TiN (titanium nitride); LDA (remark: doubtful: it includes the strain energy of another functional's geometry); ΔE$_f$ -2.19 eV atom⁻¹; vs expt.: formation enthalpy -337.9 kJ/mol (fcc metal lattice, 298 K)
GeSi$_2$N$_4$ in P2$_1$/m, no. 11; MACE-MPA-0+D3(BJ) (machine-learned potential); ΔE$_f$ -0.92 eV atom⁻¹
FeCrTe$_2$ in P-3m1, no. 164; GGA-PBEsol (remark: doubtful); ΔE$_f$ 0.01 eV atom⁻¹
ordered W$_{0.5}$Mo$_{0.5}$N in Pnnm, no. 58; PET-OMAD-S (machine-learned potential); ΔE$_f$ -0.51 eV atom⁻¹
Ga4AlP4Sb in Cm; SevenNet-l3i5 (machine-learned potential); ΔE$_f$ -0.37 eV atom⁻¹
rock-salt HfN in Fm-3m; SevenNet-l3i5 (machine-learned potential); ΔE$_f$ -1.79 eV atom⁻¹; vs expt.: formation enthalpy -88.24 kcal/mol, or -1.913 eV/atom (cubic)
VScSiGe in Pmc2$_1$, no. 26; PET-OMAD-S (machine-learned potential); ΔE$_f$ -0.52 eV atom⁻¹
Mo$_2$WTa$_2$ in Fmmm, no. 69; r²SCAN; ΔE$_f$ -0.06 eV atom⁻¹
MoReS$_2$Se$_2$ in C2/m, no. 12; PET-OMAD-S (machine-learned potential) (remark: doubtful: it includes the strain energy of another functional's geometry); ΔE$_f$ -0.56 eV atom⁻¹
beta-quartz silica; GGA-PBEsol; ΔE$_f$ -2.88 eV atom⁻¹; vs expt.: SiO2 (P3221): formation enthalpy -910.6 kJ/mol (298.15 K, CODATA key value)
Al$_3$N$_2$P in P3m1, no. 156; r²SCAN (remark: doubtful: it includes the strain energy of another functional's geometry); ΔE$_f$ -1.02 eV atom⁻¹
Y$_3$Sb$_2$As in Immm, no. 71; GGA-PBEsol (remark: doubtful: it includes the strain energy of another functional's geometry); ΔE$_f$ -1.30 eV atom⁻¹
CoCd$_3$SeS$_3$ in Amm2, no. 38; optB88-vdW (remark: doubtful: it includes the strain energy of another functional's geometry); ΔE$_f$ -0.56 eV atom⁻¹
InGaSe2 in P63mc, sheet, 1 layer; optB88-vdW (remark: doubtful: it includes the strain energy of another functional's geometry); ΔE$_f$ -0.45 eV atom⁻¹
ordered InSbTe$_{1.5}$Se$_{1.5}$, isolated sheet; MACE-MPA-0 (machine-learned potential); ΔE$_f$ -0.30 eV atom⁻¹
InTaO$_4$ (indium tantalate) in Cmcm, no. 63; r²SCAN (remark: doubtful: it includes the strain energy of another functional's geometry); ΔE$_f$ -2.46 eV atom⁻¹